Computed values

When a C dopant on a P site in InAlPAs in P-4m2, no. 115 (1 out of 8) is calculated with EV93, the theoretical max. energy gap near EF is 1.511 eV and the theoretical electronic gap between occupied and empty levels is 0.000 eV.
When a neutral Ca vacancy defect in Sr2CaIn2As4 in P-1, no. 2 (simulation box of 36 atoms) is calculated with hybrid DFT (HSE06) (remark: doubtful: the cell's symmetry or starting geometry may have kept it from a lower structure), the theoretical max. energy gap near EF is 0.594 eV and the theoretical electronic gap between occupied and empty levels is 0.000 eV.
We ran DD-RSH-CAM on MgZn2WN4 in I-42m, no. 121 and found that its theoretical max. energy gap near EF is 4.314 eV and its theoretical electronic gap between occupied and empty levels is 4.314 eV.
We ran hybrid DFT (HSE06) on an In dopant on a Hg site in AgHg2BS4 in Pmn2_1, no. 31 (1 out of 8) and found that its theoretical max. energy gap near EF is 1.504 eV and its theoretical electronic gap between occupied and empty levels is 0.000 eV.
We ran hybrid DFT (HSE06) on Cl substituting for S in MnS in I-4m2 (1 in 16) and found that its theoretical max. energy gap near EF is 2.726 eV and its theoretical electronic gap between occupied and empty levels is 0.000 eV.
When a neutral Hg vacancy in Na2HgBr4 in Cmmm (28-atom cell) is calculated with hybrid DFT (HSE06), the theoretical max. energy gap near EF is 2.466 eV, the theoretical electronic gap between occupied and empty levels is 0.409 eV, the cell spin magnetic moment is 2 μ_B and the maximum spin magnetic moment on a single atom is 0.203 μ_B.
We ran hybrid DFT (HSE06) on a F dopant on an O site in EuMoO4 in C2/c, no. 15 (1 out of 16) (remark: doubtful: the cell isn't fully relaxed) and found that its theoretical max. energy gap near EF is 1.331 eV, its theoretical electronic gap between occupied and empty levels is 1.331 eV, its cell spin magnetic moment is 29 μ_B and its maximum spin magnetic moment on a single atom is 6.855 μ_B.
When a neutral Cs vacancy defect in Cs2BaI4 in C2/m, no. 12 (simulation box of 28 atoms) is calculated with hybrid DFT (HSE06), the theoretical max. energy gap near EF is 4.055 eV and the maximum spin magnetic moment on a single atom is 0.123 μ_B.
When wurtzite InP in P6_3mc, no. 186 is calculated with GW (G0W0 from PBE), the theoretical max. energy gap near EF is 1.061 eV and the theoretical electronic gap between occupied and empty levels is 1.061 eV. When InP (P63mc) is measured, the band gap is 1.42 eV (nanostructure, 300 K, photoluminescence).
When LiPb5Cd2Te8 in P1, no. 1 (far configuration) is calculated with hybrid DFT (HSE06), the theoretical max. energy gap near EF is 0.365 eV and the theoretical electronic gap between occupied and empty levels is 0.000 eV.
We ran HSEsol on V substituting for Ge in CaMnGe2O7 in C2 (1 in 6) and found that its theoretical max. energy gap near EF is 2.489 eV, its theoretical electronic gap between occupied and empty levels is 2.489 eV, its cell spin magnetic moment is 10 μ_B and its maximum spin magnetic moment on a single atom is 3.444 μ_B.
We ran WC on Mg3GeSi4N8 in C2, no. 5 and found that its theoretical max. energy gap near EF is 1.014 eV and its theoretical electronic gap between occupied and empty levels is 0.063 eV.